{"formula": "CuNb2Sb3", "sg": "P-4m2", "case": "+0.75% uniaxial strain along [001]", "xc": "PBEsol", "DOS within ~0.2 eV of E_F [states/eV per atom]": 0.597, "E_strain [meV atom⁻¹]": 0.672, "applied uniaxial stress (σ > 0 for tension) [GPa]": 1.416}
{"formula": "zinc silicon diarsenide", "sg": "R3m, rhombohedral", "case": "pressure: 4.5 GPa", "xc": "HSE06", "DOS within ~0.2 eV of E_F [states/eV per atom]": 0.041}
{"formula": "Mn2PdGe", "sg": "P4/mmm", "xc": "PBEsol", "DOS within ~0.2 eV of E_F [states/eV per atom]": 0.817, "average v_F [10⁵ m/s]": 2.358, "spin polarisation in the vicinity of the Fermi level [%]": -9.24, "Hill-averaged shear modulus G_H [GPa]": 64.61, "E_Hill [GPa]": 167.9, "elastic stiffness c11 [GPa]": 196.0}
{"formula": "Ba2AuCu", "sg": "R3m, rhombohedral", "case": "under uniaxial strain of +1.2% in the [1-100] direction", "xc": "HSE06", "DOS within ~0.2 eV of E_F [states/eV per atom]": 0.498, "average v_F [10⁵ m/s]": 3.949, "E_strain [meV atom⁻¹]": 0.585, "applied uniaxial stress (σ > 0 for tension) [GPa]": 0.416}
{"formula": "YbNi4Au", "sg": "F-43m", "xc": "LDA", "remark": "4f moments left out", "DOS within ~0.2 eV of E_F [states/eV per atom]": 1.106, "largest atomic spin magnetic moment [Bohr magnetons]": 0.000}
{"formula": "PtNi3Al4", "sg": "Im-3m, cubic", "xc": "rMS-RPBEl", "DOS within ~0.2 eV of E_F [states/eV per atom]": 0.397}
{"formula": "InGa3AsSb3", "sg": "R3m, rhombohedral", "case": "(0001)-plane biaxial strain: -4.5%", "xc": "HSE06", "DOS within ~0.2 eV of E_F [states/eV per atom]": 0.032, "E_strain [meV atom⁻¹]": 46.89, "mean biaxial stress (tension positive) [GPa]": -6.185}
{"formula": "La4O", "sg": "Pm-3m, cubic", "case": "(110)-plane biaxial strain: -2.4%", "xc": "HISS", "DOS within ~0.2 eV of E_F [states/eV per atom]": 0.936, "E_strain [meV atom⁻¹]": 8.804, "mean biaxial stress (tension positive) [GPa]": -2.223}
{"formula": "CdCaTe2", "sg": "P4/mmm, tetragonal", "xc": "HSE06", "DOS within ~0.2 eV of E_F [states/eV per atom]": 0.182, "average v_F [10⁵ m/s]": 3.717}
{"formula": "fcc platinum", "xc": "PBEsol", "DOS within ~0.2 eV of E_F [states/eV per atom]": 1.768, "average v_F [10⁵ m/s]": 4.373, "intraband plasma frequency ω_p (isotropic average) [eV]": 8.891, "ρ_0λ averaged over transport directions [10⁻¹⁶ Ω m²]": 3.441, "measured": "plasma energy 5.15 eV (Drude fit by eye to infrared optical constants)"}
{"formula": "YRu2In2C", "sg": "P4/mmm", "xc": "WC", "DOS within ~0.2 eV of E_F [states/eV per atom]": 0.549}
{"formula": "ScMoSnN", "sg": "P63mc", "xc": "WC", "DOS within ~0.2 eV of E_F [states/eV per atom]": 0.322}
{"formula": "Au4CuSi", "sg": "Cmmm, orthorhombic", "case": "in the unit cell of Au4CuGa", "xc": "r2SCAN", "DOS within ~0.2 eV of E_F [states/eV per atom]": 0.299, "intraband plasma frequency ω_p (isotropic average) [eV]": 7.186, "ρ_0λ averaged over transport directions [10⁻¹⁶ Ω m²]": 10.12}
{"formula": "BaYZn2Ge2", "sg": "P-3m1, trigonal", "case": "in the unit cell of BaCaZn2Ge2", "xc": "vdW-DF3-opt2", "DOS within ~0.2 eV of E_F [states/eV per atom]": 0.637}
{"formula": "Mo2RhPt", "sg": "P4/mmm, tetragonal", "xc": "LDA", "DOS within ~0.2 eV of E_F [states/eV per atom]": 0.742, "average v_F [10⁵ m/s]": 4.588}
{"formula": "Y2In2S", "sg": "R-3m, rhombohedral", "xc": "HSE12s+SOC", "DOS within ~0.2 eV of E_F [states/eV per atom]": 0.498}
{"formula": "ZrWAlC", "sg": "P-3m1, trigonal", "xc": "HSE06", "DOS within ~0.2 eV of E_F [states/eV per atom]": 0.247}
{"formula": "nickel monosilicide", "sg": "Fm-3m, cubic", "xc": "r2SCAN", "DOS within ~0.2 eV of E_F [states/eV per atom]": 0.558, "average v_F [10⁵ m/s]": 8.354, "energy difference ΔE with respect to the Pnma phase [meV atom⁻¹]": 596.0}
{"formula": "IrAl5", "sg": "Pmmm", "case": "+2.4% biaxial strain in the (010) plane, other dimensions held", "xc": "MS2", "DOS within ~0.2 eV of E_F [states/eV per atom]": 0.365}
{"formula": "Y2Si", "sg": "Cmcm, orthorhombic", "xc": "LDA", "DOS within ~0.2 eV of E_F [states/eV per atom]": 0.688}
{"formula": "Ga2NP", "sg": "P3m1, trigonal", "case": "+2.4% (10-10) biaxial strain, out-of-plane dimension fixed", "xc": "PBEsol", "remark": "doubtful: the average over energy may be far from the value at the Fermi level itself, and can even change the other way", "DOS within ~0.2 eV of E_F [states/eV per atom]": 0.091}
{"formula": "Nb2WVC4", "sg": "P3m1, trigonal", "xc": "HSE06", "DOS within ~0.2 eV of E_F [states/eV per atom]": 0.539}
{"formula": "SrNiZnGa", "sg": "R3m, rhombohedral", "case": "in the unit cell of SrAgZnGa", "xc": "PBEsol", "DOS within ~0.2 eV of E_F [states/eV per atom]": 0.595, "average v_F [10⁵ m/s]": 4.655}
{"formula": "TiCr5", "sg": "C2/m", "case": "-1.6% biaxial strain in the (010) plane", "xc": "LDA", "DOS within ~0.2 eV of E_F [states/eV per atom]": 0.666}